DFT results

Calculations on ordered Sc<sub>0.5</sub>Ga<sub>0.5</sub>N in R-3m, rhombohedral (same cell size and shape as ScAlN<sub>2</sub>) with PET-OMat-S (machine-learned potential) yield a lowest optical phonon at the zone centre (negative if imaginary) of 151.4 cm⁻¹. Calculations on Hg<sub>7</sub>S<sub>4</sub>Se<sub>3</sub> in R3m, rhombohedral with Stillinger-Weber (force field) yield a lowest optical phonon at the zone centre (negative if imaginary) of 20.75 cm⁻¹. Calculations on NbScO<sub>4</sub> in P-4m2, tetragonal with DFT-PBEsol yield a lowest optical phonon at the zone centre (negative if imaginary) of -139.8 cm⁻¹, a mean electronic relative permittivity of 6.862, a long-wavelength refractive index (mean over directions) of 2.620 and a birefringence (extraordinary less ordinary index) of -0.401. Calculations on Al<sub>2</sub>GaNAs<sub>2</sub> in P3m1, trigonal with PET-OMAD-S (machine-learned potential) yield a lowest optical phonon at the zone centre (negative if imaginary) of 55.28 cm⁻¹. With PET-OMat-S (machine-learned potential), we obtain for PtCo<sub>2</sub>Fe<sub>3</sub> in P4/mmm, tetragonal a lowest optical phonon at the zone centre (negative if imaginary) of 79.44 cm⁻¹. With MACE-MPA-0 (machine-learned potential), we obtain for GaAl5N3As3 in P3m1 a lowest optical phonon at the zone centre (negative if imaginary) of 46.41 cm⁻¹. Calculations on t-HfO<sub>2</sub> with vdW-DF-cx yield a lowest optical phonon at the zone centre (negative if imaginary) of 86.46 cm⁻¹. With PET-OMat-S (machine-learned potential), we obtain for NiIr<sub>5</sub>Ta<sub>2</sub>Ti<sub>2</sub> in P4mm, tetragonal a lowest optical phonon at the zone centre (negative if imaginary) of 44.36 cm⁻¹. Calculations on ordered Ta<sub>0.5</sub>Nb<sub>0.5</sub>C in P-6, hexagonal with SevenNet-0 (machine-learned potential) yield a lowest optical phonon at the zone centre (negative if imaginary) of 71.72 cm⁻¹. With DFT-PBEsol, we obtain for SnSrCO in P3m1, trigonal a lowest optical phonon at the zone centre (negative if imaginary) of 83.33 cm⁻¹. Calculations on HfSnO4 in Cmmm (-2.4% uniaxial strain along [001]) with PET-MAD-S 1.6+D3(BJ) (machine-learned potential) yield a lowest optical phonon at the zone centre (negative if imaginary) of 93.02 cm⁻¹. With MACE-MPA-0 (machine-learned potential), we obtain for LaSrRbTeO<sub>6</sub> in F-43m, cubic a lowest optical phonon at the zone centre (negative if imaginary) of -122.5 cm⁻¹. With DFT-PBEsol, we obtain for AlGaInSb<sub>3</sub> in P3m1, trigonal a lowest optical phonon at the zone centre (negative if imaginary) of 33.88 cm⁻¹. With revPBE+D3(BJ)-ATM, we obtain for ScAsO4 in I-4 a lowest optical phonon at the zone centre (negative if imaginary) of 89.61 cm⁻¹. With DFT-PBE, we obtain for scheelite-type TcKO<sub>4</sub> in I4<sub>1</sub>/a, tetragonal (under 6 GPa pressure) a lowest optical phonon at the zone centre (negative if imaginary) of 79.20 cm⁻¹. Calculations on ZnBiS in Pnma with PET-OMat-S (machine-learned potential) yield a lowest optical phonon at the zone centre (negative if imaginary) of -54.44 cm⁻¹. With PBE+D3, we obtain for ordered Al<sub>0.75</sub>In<sub>0.25</sub>P in P-43m, cubic a lowest optical phonon at the zone centre (negative if imaginary) of 96.51 cm⁻¹. Calculations on hexagonal BiNa<sub>3</sub> in P6<sub>3</sub>/mmc, hexagonal with SevenNet-0 (machine-learned potential) yield a lowest optical phonon at the zone centre (negative if imaginary) of 28.17 cm⁻¹. Calculations on ZB GaAs (+2% (001) biaxial strain) with SevenNet-0 (machine-learned potential) yield a lowest optical phonon at the zone centre (negative if imaginary) of 211.1 cm⁻¹. With DFT-PBEsol, we obtain for α-Ga2O3 in R-3c a lowest optical phonon at the zone centre (negative if imaginary) of 150.7 cm⁻¹, a mean electronic relative permittivity of 4.373, a long-wavelength refractive index (mean over directions) of 2.091 and a birefringence (extraordinary less ordinary index) of -0.030. As measured, Ga2O3 (R-3c) has an electronic permittivity of 3.69 (α, corundum). As measured, Ga2O3 (R-3c) has a refractive index of 2.01 (film, 269 nm, at 633 nm, spectroscopic ellipsometry). Calculations on ordered Hg<sub>0.5</sub>Zn<sub>0.5</sub>Te in P-4m2, tetragonal (+1.5% (110) biaxial strain) with Stillinger-Weber (force field) yield a lowest optical phonon at the zone centre (negative if imaginary) of 63.38 cm⁻¹. With PET-OMat-S+D3(BJ) (machine-learned potential), we obtain for a freestanding sheet of Hf<sub>3</sub>S<sub>5</sub>Te (strained +3% along both in-plane axes) a lowest optical phonon at the zone centre (negative if imaginary) of 50.08 cm⁻¹. With PET-OMat-S (machine-learned potential), we obtain for Sn<sub>2</sub>CuCoTa<sub>2</sub> in P3m1, trigonal a lowest optical phonon at the zone centre (negative if imaginary) of 96.72 cm⁻¹. Calculations on ordered Al<sub>0.25</sub>Ga<sub>0.75</sub>P in P-43m, cubic (+1.2% (001) biaxial strain) with DFT-PBEsol yield a lowest optical phonon at the zone centre (negative if imaginary) of 96.99 cm⁻¹, a mean electronic relative permittivity of 10.11 and a long-wavelength refractive index (mean over directions) of 3.180. With PET-OMAD-S (machine-learned potential), we obtain for γ-Ta<sub>2</sub>Ba<sub>4</sub>O<sub>9</sub> in P6<sub>3</sub>/m, hexagonal (+2.4% (0001) biaxial strain) a lowest optical phonon at the zone centre (negative if imaginary) of 36.57 cm⁻¹. With DFT-PBE, we obtain for a sheet of ZrSe2 (-1.2% uniaxial strain along a shortest lattice vector) a lowest optical phonon at the zone centre (negative if imaginary) of 92.85 cm⁻¹. With DFT (r2SCAN), we obtain for Heusler Rh2CuSn in Fm-3m a lowest optical phonon at the zone centre (negative if imaginary) of 171.4 cm⁻¹. Calculations on SnCuAuAg in P3m1, trigonal with PET-MAD-S 1.6 (machine-learned potential) yield a lowest optical phonon at the zone centre (negative if imaginary) of 39.06 cm⁻¹. Calculations on ordered Cd<sub>0.5</sub>Hg<sub>0.5</sub>Se<sub>0.5</sub>Te<sub>0.5</sub> in P3m1, trigonal (uniaxial strain ∥ [0001]: -1.5%) with PBE+D3(BJ) yield a lowest optical phonon at the zone centre (negative if imaginary) of 18.14 cm⁻¹. With DFT-PBEsol, we obtain for GeTi3O8 in P312 (-4.5% uniaxial strain along [0001]) a lowest optical phonon at the zone centre (negative if imaginary) of -71.88 cm⁻¹. Calculations on HfGeO<sub>4</sub> in Cmmm, orthorhombic (same cell size and shape as HfSiO<sub>4</sub>) with DFT-PBE yield a lowest optical phonon at the zone centre (negative if imaginary) of 16.60 cm⁻¹, a mean electronic relative permittivity of 4.471 and a long-wavelength refractive index (mean over directions) of 2.114. With DFT-PBEsol, we obtain for Al<sub>2</sub>Ni in Immm, orthorhombic a lowest optical phonon at the zone centre (negative if imaginary) of 215.0 cm⁻¹.